Calculated properties

fersmite (Nb2CaO6); r²SCAN+D4; low-frequency dielectric constant 18.7; vs experimental value: static permittivity 22.8 (298 K, component 11, at 5-500 kHz)
Bi4CsTe6 [C2/m]; r²SCAN+D3; theoretical Eg^dir 0.59 eV; vs experimental value: band gap 0.1 eV (powder, 295 K, infrared diffuse reflectance)
wolframite TaInO4; DFT (LDA); theoretical band-gap energy 3.72 eV
β-Ga2O3; r²SCANh; G (polycrystalline average) 82.5 GPa; isotropic Young's modulus 216 GPa; isotropic Poisson ratio ν 0.309; C11 254 GPa; C12 130 GPa; C13 143 GPa; vs experimental value: shear modulus 79.9 GPa (single crystal, resonant ultrasound spectroscopy), Young's modulus 261 GPa (β, single crystal, thin suspended crystal, nanomechanical resonator), Poisson's ratio 0.295 (β, Voigt average from measured single-crystal stiffnesses)